Within r²SCAN, ZrCd₃ in No. 221 is found to have an average volume per atom of 21.1 Å³ per atom. In experiments on ZrCd3 (P4/mmm), the volume is 20.99 Å³/atom (diffraction).
Within Boltzmann equation in r2SCAN, LiCaAlF6 in P-31c (temperature: 300) is found to have a r2SCAN direction-averaged lattice thermal conductivity κ_L at room temperature of 4.74 W/m-K. In the lab, it shows a thermal conductivity of 5.5 W/(m K) (single crystal).
Within r2SCAN+rVV10, LiZnP in No. 216 is found to have an average volume per atom of 15.3 Å³ per atom. In the lab, LiZnP (F-43m) shows a volume of 16.08 Å³/atom (diffraction).
Y₂PoS in No. 166 was studied in r2SCAN+rVV10, where its magnetization M equals 0.00 μB/atom.
NiSi₄P₃ in No. 31 was studied in r²SCAN, where its average volume per atom equals 17.9 Å³ per atom.
RbSrAs in F-43m (element: Sr) was studied in a learned potential, harmonic, on a structure that the potential relaxed and DFT didn't, where its lowest zone-center optical phonon frequency (MLIP, imaginary shown as negative) equals 104 cm-1, its MLIP highest zone-center phonon frequency without the non-analytical correction equals 132 cm-1, its minimum phonon frequency over cell-doubling q-points with a machine-learned interatomic potential (negative values denote imaginary frequencies) equals 53 cm-1, its largest imaginary phonon frequency from a machine-learning potential (given as negative, 0 if none) equals 0 cm-1, its highest phonon frequency from a machine-learned interatomic potential equals 160 cm-1 and its ⟨ω_ph⟩ (ML potential) equals 98 cm-1.
CaTlGa in No. 186 was studied in GGA-PBE, where its magnetization M equals 0.00 μB/atom.
Within r²SCAN, TlCu3S2 in C2/m is found to have a theoretical density of 7.07 g/cm³, a decomposition energy (negative if stable) of 9 meV/atom and an atomization energy per atom of 3.57 eV atom⁻¹.
CdIn2S4 in P-3m1 was studied in r²SCAN, where its theoretical density equals 4.42 g/cm³, its decomposition energy (negative if stable) equals 68 meV/atom and its atomization energy per atom equals 3.27 eV atom⁻¹. Experiment gives CdIn2S4 (cadmoindite, Fd-3m) a density of 4.85 g/cm³ (given as specific gravity).
Within LDA, Y₂CdH₂ in No. 139 is found to have a theoretical density of 5.99 g/cm³ and a DOS at E_F of 0.37 per eV per atom.
Within r²SCAN, Ba₂Mn₂SbPF₂ in No. 99 is found to have a largest local moment of 3.96 μ_B, a saturation magnetisation μ_0M_s of 0.00 T and a min(E_non-FM) − E_FM of -390 meV per magnetic atom.
Within r²SCAN, ZrZnInAl in No. 123 is found to have an average volume per atom of 18.4 Å³ per atom.
KZnI in No. 129 was studied in HSE, where its theoretical E_g (direct) equals 3.49 eV and its theoretical density equals 2.40 g/cm³.
NaHSe in No. 11 was studied in r²SCAN, where its theoretical band-gap energy equals 3.22 eV.
MnBr₂ in No. 122 was studied in r2SCAN+U, where its theoretical density equals 3.59 g/cm³ and its decomposition energy (negative if stable) equals 67 meV/atom. Experimentally, MnBr2 (P-3m1) has a density of 4.38 g/cm³ (given as specific gravity).
Within HSE, bismoclite (BiOCl) in No. 129 is found to have an E_form of -1.23 eV atom⁻¹. Experimentally, it has a formation enthalpy of -366.9 kJ/mol (tetragonal, 298 K).
NaGaCl₄ in No. 121 was studied in HSE, where its theoretical band-gap energy equals 5.63 eV.
Within HSE06+D3, ThP₂S₆ in No. 84 is found to have an average volume per atom of 24.8 Å³ per atom.
Within r2SCAN+rVV10, Bi₂GeSe₄ in No. 166 is found to have an average volume per atom of 27.0 Å³ per atom.
Within HSE, Mg₂SiO₄ in No. 36 is found to have a theoretical E_g (direct) of 6.79 eV, a theoretical density of 3.86 g/cm³ and a decomposition energy (negative if stable) of 210 meV/atom. In the lab, Mg2SiO4 (Pnma) shows a density of 3.2 g/cm³ (theoretical density). In the lab, Mg2SiO4 (forsterite, Pnma) shows a band gap of 8.4 eV (single crystal).
NaCl-type SrO was studied in optB86b-vdW, where its average volume per atom equals 17.1 Å³ per atom. In the lab, SrO (Fm-3m) shows a volume of 17.19 Å³/atom (298 K, diffraction).
Y₃Al₂Si₄ in No. 187 was studied in r²SCAN, where its average volume per atom equals 19.8 Å³ per atom.
Within r2SCAN+rVV10, AuInS2 in R-3m is found to have a shear modulus of elasticity of 14.4 GPa and an elastic modulus (E) of 40.5 GPa.
cubic CsLiMoO₄ was studied in r²SCAN (remark: without LO-TO splitting), where its top zone-centre optical mode equals 962 cm-1. When it is measured, the highest zone-centre phonon is 925 cm⁻¹ (single crystal, stimulated Raman scattering).